Within DFT (PBE), monoclinic Pd13Ga5 in C2/m, No. 12 is found to have a G of 48.8 GPa and a modulus of elasticity in tension of 132 GPa.
rhombohedral Li4LaNi2N3 in R-3m, No. 166 was studied in r2SCAN meta-GGA, where its largest local moment equals 0.69 Bohr magnetons, its volume magnetization μ0M equals 0.00 T and its energy advantage of parallel spin alignment over the best alternative arrangement equals -11 meV per magnetic atom.
orthorhombic CsRbCuSb in Ama2, No. 40 was studied in HSE06 hybrid DFT, where its calculated E_gap equals 1.89 eV.
TiTaO4 in C2/m was studied in r2SCANh, where its calculated E_gap equals 0.00 eV.
Within r2SCAN meta-GGA, cubic BiCu3Co4O12 in Im-3, No. 204 is found to have a crystallographic density Dx of 7.59 g/cm^3 and an E_coh per atom of 4.40 eV atom⁻¹.
tetragonal KYAgTe4 in P4/nmm, No. 129 was studied in r2SCAN+rVV10, where its enthalpy of formation equals -0.95 eV atom⁻¹.
hexagonal GaSe in P6_3mc, No. 186 was studied in DFT (PBE), where its calculated smallest direct gap equals 1.36 eV. Experiment gives GaSe (P63mc) a band gap of 3.5 eV (film, 1 layer, 77 K, scanning tunnelling spectroscopy).
cubic Cs2HgPdF6 in Fm-3m, No. 225 (transition: Néel) was studied in r2SCAN fit to orders, Monte Carlo, where its T_N (fit to magnetic configurations) equals 53 K.
Within r2SCAN+rVV10, tetragonal BaLa2S4 in I-42d, No. 122 is found to have a calculated E_gap of 2.44 eV.
orthorhombic Co2C in Pnnm, No. 58 was studied in DFT (PBE), where its volume per atom equals 9.4 Å³ per atom. In the lab, Co2C (Pnnm) shows a volume of 9.38 Å³/atom (diffraction).
monoclinic MgFeGe2O6 in C2/c, No. 15 was studied in r2SCAN+U, where its calculated E_gap equals 1.30 eV.
Within r2SCAN meta-GGA, hexagonal Ba3RhSe5 in P6_3/mcm, No. 193 is found to have a volume per atom of 28.2 Å³ per atom.
Within a test of r2SCAN+rVV10's magnetic order (no splitting calculated), rutile IrO2 is found to have a mean altermagnetic spin-splitting energy calculated with the HSE06 hybrid functional of 0.000 eV.
Within LAK, rhombohedral Li4MgP2 in R3m, No. 160 is found to have a crystallographic density Dx of 1.79 g/cm^3 and an energy above the convex hull of competing phases of 32 meV/atom.
trigonal Th3ReSi4Cl in P-3m1, No. 164 was studied in r2SCAN+rVV10, where its crystallographic density Dx equals 8.50 g/cm^3, its energy above the convex hull of competing phases equals 107 meV/atom, its E_coh per atom equals 6.16 eV atom⁻¹ and its N(EF) equals 0.67 per eV per atom.
Within r2SCAN meta-GGA, monoclinic RhSi3P3 in Cm, No. 8 is found to have a calculated E_gap of 1.13 eV.
HoTa4C5 in C2/m was studied in DFT (PBE), where its crystallographic density Dx equals 13.27 g/cm^3, its energy above the convex hull of competing phases equals 9 meV/atom and its N(EF) equals 0.31 per eV per atom.
Within r2SCAN meta-GGA, orthorhombic ReSbO6 in Ima2, No. 46 is found to have an enthalpy of formation of -1.52 eV atom⁻¹.
Within HSE06 hybrid DFT, tetragonal CsCuF4 in I4/mcm, No. 140 is found to have a volume per atom of 20.9 Å³ per atom.
PdRh2TiTe6 in P-31c was studied in r2SCAN meta-GGA, where its volume per atom equals 24.5 Å³ per atom.
tetragonal LaMgIrSi2 in I4/mmm, No. 139 was studied in DFT (PBE), where its enthalpy of formation equals -0.77 eV atom⁻¹.
Within r2SCAN+rVV10, orthorhombic CsMnFeTe3 in C222_1, No. 20 is found to have an enthalpy of formation of -0.60 eV atom⁻¹.
tetragonal RbNaIn2Te4 in P4/mcc, No. 124 was studied in r2SCAN meta-GGA, where its enthalpy of formation equals -0.82 eV atom⁻¹.
cubic TlMnCrF6 in F-43m, No. 216 was studied in DFT (PBE), where its volume per atom equals 15.3 Å³ per atom.
Within r2SCAN+U, orthorhombic LiCrPO4 in Pnma, No. 62 is found to have a magnetization M of 0.00 Bohr magnetons per atom.
hexagonal La3EuSb2Te3 in P6_3/mcm, No. 193 was studied in DFT (PBE), where its crystallographic density Dx equals 7.16 g/cm^3, its energy above the convex hull of competing phases equals 109 meV/atom, its E_coh per atom equals 4.38 eV atom⁻¹ and its N(EF) equals 0.22 per eV per atom.
Within DFT (PBE), tetragonal Li3AsO4 in I-42m, No. 121 is found to have a calculated E_gap of 4.29 eV.
rhombohedral Na2TiTeO6 in R-3, No. 148 was studied in r2SCAN meta-GGA, where its enthalpy of formation equals -2.13 eV atom⁻¹.
Within r2SCAN+rVV10, trigonal ZrSn2S6 in P-31m, No. 162 is found to have a volume per atom of 23.4 Å³ per atom.
Within r2SCAN meta-GGA, hexagonal CaBeGe in P6_3/mmc, No. 194 is found to have a magnetization M of 0.00 Bohr magnetons per atom.
Cs2PbAc2S5 in R3m was studied in HSE06 hybrid DFT, where its calculated E_gap equals 2.18 eV.
Within r2SCAN+rVV10, KTaN2 in P212121 is found to have a crystallographic density Dx of 5.65 g/cm^3, an energy above the convex hull of competing phases of -231 meV/atom and an E_coh per atom of 5.85 eV atom⁻¹.